DFT results

Within DFT-PBEsol, Ca2La2Pd2CuAg (space group Cm) is found to have a DOS within ~0.4 eV of EF of 0.681 states/eV per atom, a polycrystalline shear modulus in the Voigt-Reuss-Hill approximation of 20.63 GPa, a Hill Young's modulus EH of 55.05 GPa, an ω_max(Γ) of the simulation cell of 192.3 1/cm, a mixing energy relative to CaLaPdCu and CaLaPdAg in the Amm2 structure of 3.085 meV per atom and a Poisson's ratio (Voigt–Reuss–Hill average) of 0.334.
A V_Co× center in rhombohedral SrCo6S8 (space group R-3) (30-atom cell) was studied in r²SCAN-L (remark: doubtful: the average over energy may be far from the value at the Fermi level itself, and can even change the other way), where its DOS within ~0.4 eV of EF equals 0.610 states/eV per atom.
A neutral Cr vacancy in TiCrC (space group R3m) (36-atom cell) was studied in DFT-PBEsol, where its DOS within ~0.4 eV of EF equals 0.793 states/eV per atom.
Within r²SCAN+rVV10, a Ni_Co center in monoclinic RuCo2CuAl4 (space group C2/m) (1 in 8) is found to have a DOS within ~0.4 eV of EF of 0.362 states/eV per atom.
A Cd_Ga center in tetragonal Mg8Ga (space group I4/mmm) (1 in 8) was studied in DFT-r2SCAN, where its DOS within ~0.4 eV of EF equals 0.371 states/eV per atom.
A Si_Ge center in tetragonal Sc4Ge2O (space group I4/mmm) (1 in 10) was studied in HSE12s (remark: doubtful: the cells may differ in a second way, such as a distortion that only some of them made, so their differences needn't come from the stated change), where its DOS within ~0.4 eV of EF equals 0.630 states/eV per atom.
Within r²SCAN+SOC, a B_C center (site 2 of 8) in monoclinic WSi7C8 (space group Pm) (1 in 16) is found to have a DOS within ~0.4 eV of EF of 0.161 states/eV per atom.
Within DFT-PBEsol, Sc5Co2In4 (space group Pbam) is found to have a DOS within ~0.4 eV of EF of 0.666 states/eV per atom.
tetragonal Ru3CoNi2Al6 (space group I4/mmm) was studied in DFT-PBEsol, where its DOS within ~0.4 eV of EF equals 0.276 states/eV per atom.
A V_Pt× center (site 3 of 4) in tetragonal CoPt9Ni2 (space group P4/mmm) (48-atom cell) was studied in DFT-r2SCAN, where its DOS within ~0.4 eV of EF equals 0.960 states/eV per atom, its degree of spin polarisation around EF equals -27.13 % and its largest on-site spin moment equals 2.288 μB.
Within DFT-r2SCAN, orthorhombic V3MoMn4 (space group Pmmm) is found to have a DOS within ~0.4 eV of EF of 0.625 states/eV per atom.
Within DFT-HSE06, Pt5Zn2Al (space group Pbam) is found to have a DOS within ~0.4 eV of EF of 0.276 states/eV per atom.
A Se_B center in tetragonal Nb3B2 (space group P4/mbm) (1 in 12) was studied in HISS, where its DOS within ~0.4 eV of EF equals 0.220 states/eV per atom.
A Ga_Sn center (site 4 of 6) in trigonal AuCuInSn3 (space group P3m1) (1 in 18) was studied in DFT (LDA), where its DOS within ~0.4 eV of EF equals 0.387 states/eV per atom.
Cl substituting for S in Sc6Te3SeS2 (space group C2/m) (25% Cl) was studied in r²SCAN+SOC, where its DOS within ~0.4 eV of EF equals 0.439 states/eV per atom.
A Ga_B center (next to 5 B and 1 C) in rhombohedral B13C2 (space group R-3m) (1 in 52) was studied in DFT-PBEsol, where its DOS within ~0.4 eV of EF equals 0.180 states/eV per atom.
Within DFT-r2SCAN, a Pb_Ga center in tetragonal ScZn2Ga (space group P4/mmm) (1 in 8) is found to have a DOS within ~0.4 eV of EF of 0.478 states/eV per atom.
Within DFT-HSE06, monoclinic MgCu8In3 (space group Cm) is found to have a DOS within ~0.4 eV of EF of 0.296 states/eV per atom.
A Cu_Zr× center in tetragonal Zr4NiCu (space group P4/mcc) (24-atom cell) was studied in DFT-r2SCAN, where its DOS within ~0.4 eV of EF equals 1.052 states/eV per atom.
MgRh4Zn2Ge (space group P4/mmm) was studied in r²SCAN+D3(BJ), where its DOS within ~0.4 eV of EF equals 0.304 states/eV per atom.
Within mBEEF, B2 RuAl (space group Pm-3m) is found to have a DOS within ~0.4 eV of EF of 0.724 states/eV per atom.
A V_Mg× center in tetragonal MgSc2Zn (space group P4/mmm) (32-atom cell) was studied in DFT-HSE06, where its DOS within ~0.4 eV of EF equals 0.675 states/eV per atom.
Within DFT-HSE06, cubic UGa3 (space group Pm-3m) is found to have a DOS within ~0.4 eV of EF of 0.319 states/eV per atom and a largest on-site spin moment of 2.266 μB. In experiments on it, the ordered moment is 0.74 μB (for U, neutron diffraction).
Within DFT-r2SCAN, a P_i× center in trigonal LaRh2P2 (space group P3221) (30-atom cell) is found to have a DOS within ~0.4 eV of EF of 0.447 states/eV per atom.
orthorhombic SrCaAg2 (space group Pmma) was studied in SG4, where its DOS within ~0.4 eV of EF equals 0.564 states/eV per atom.
Within DFT-HSE06, a Ti_Hf center in tetragonal Hf4ZrN4 (space group I4/m) (1 in 16) is found to have a DOS within ~0.4 eV of EF of 0.314 states/eV per atom.
Within DFT-HSE06, a Ta_Zr center in triclinic ZrTiMo2C4 (space group P-1) (1 in 4) (remark: doubtful: the cell isn't fully relaxed) is found to have a DOS within ~0.4 eV of EF of 0.216 states/eV per atom.
Within DFT-PBEsol, a Rh_As× center (5-fold site) in tetragonal Ca2TiRh4As3 (space group P-4m2) (30-atom cell) is found to have a DOS within ~0.4 eV of EF of 0.588 states/eV per atom.
Within DFT-HSE06, a Tl_Al center (site 1 of 2) in tetragonal Rh5InAl4 (space group P4/mmm) (1 in 16) is found to have a DOS within ~0.4 eV of EF of 0.197 states/eV per atom.
Ti7WC6N2 (space group Pm) was studied in MS0, where its DOS within ~0.4 eV of EF equals 0.289 states/eV per atom.
B substituting for P (3-fold site) in Ba3Cu4P4 (space group P-3m1) (1 in 12) was studied in DFT-PBEsol, where its DOS within ~0.4 eV of EF equals 0.514 states/eV per atom.
Within r²SCAN+rVV10, strontium hexaferrite (SrFe12O19) (remark: doubtful: the average over energy may be far from the value at the Fermi level itself, and can even change the other way) is found to have a DOS within ~0.4 eV of EF of 0.304 states/eV per atom and a degree of spin polarisation around EF of -14.84 %.